DFT results

SrNd3Ni2O8 [Amm2] by r²SCAN+U (remark: 4f levels left out) -> calculated band gap 0.60 eV
ZrNbTc [P4/nmm], spin-orbit: if heavy by phonons alone in r²SCAN, at 300 K -> phonon-limited resistivity at 300 K 24.06 μΩ cm, mean free path of electrons at 300 K in r2SCAN, with any correction for spin-orbit coupling 5.5 nm
Al2AsP [P-4m2] by first-order quasi-harmonic phonons in HSE06 (with r²SCAN's k-mesh correction) -> share of the positive part of the expansion at 300 K that modes with a negative Grüneisen parameter cancel, by HSE06 25 %
CaPbTi2O6 [Amm2] by PBEsol -> formation energy -2.80 eV per atom
InOF [Fddd] by r2SCAN -> volume 12.6 Å³ per atom; vs measured: volume 12.48 Å³/atom (diffraction)
KCaBi [P4/nmm] by HSE06 -> calculated band gap 1.38 eV
Γ-Fe4Zn9 by r2SCAN -> bulk modulus 109 GPa
In2V2O7 [C2/m] by r2SCAN -> volume 13.3 Å³ per atom